Simulation summary

We ran SevenNet-0+D3(BJ) (machine-learned potential) on rhombohedral Ag2MnWO6 (R3) and found that its volume is 12.9 Å3/atom.
We ran r²SCAN on Y<sub>3</sub>Ga<sub>2</sub>SiGe (Cm, monoclinic) and found that its volume is 21.9 Å3/atom.
We ran r²SCAN on magnesium metagermanate (MgGeO<sub>3</sub>) (R3, rhombohedral) (biaxially strained by -1.2% in the (0001) plane) and found that its volume is 9.4 Å3/atom. Experiment gives unstrained MgGeO3 (C2/c) a volume of 10.88 Å³/atom (293 K, diffraction).
We ran PET-OMat-S (machine-learned potential) on Ta<sub>5</sub>Ni (Cmmm, orthorhombic) and found that its volume is 17.0 Å3/atom.
We ran PET-OMat-S+D3(BJ) (machine-learned potential) on carbon bisulfide (CS<sub>2</sub>) (Cmce, orthorhombic) (biaxially strained by +4.5% in the (010) plane) and found that its volume is 26.6 Å3/atom.
When Rb<sub>4</sub>KNaSb<sub>2</sub> (P-6m2, hexagonal) is calculated with GGA-PBEsol, the volume is 42.7 Å3/atom.
We ran N12 on ZnGa2Se4 (Fd-3m) (-1.5% uniaxial strain along [110]) and found that its volume is 21.4 Å3/atom.
When Ca<sub>5</sub>Ga<sub>4</sub>Ge (P4/mmm, tetragonal) is calculated with r²SCAN, the volume is 24.2 Å3/atom.
We ran r²SCAN on In6GaAs7 (R3) and found that its volume is 27.6 Å3/atom.
We ran GGA-PBEsol on orthorhombic LuGaO<sub>3</sub> and found that its volume is 10.7 Å3/atom.
When cuprous hexafluoroantimonate (CuSbF<sub>6</sub>) (R-3, rhombohedral) is calculated with rev-vdW-DF2, the volume is 14.1 Å3/atom.
When MgCuZn<sub>2</sub>O<sub>4</sub> (I-42m, tetragonal) is calculated with GGA-PBEsol, the volume is 11.7 Å3/atom.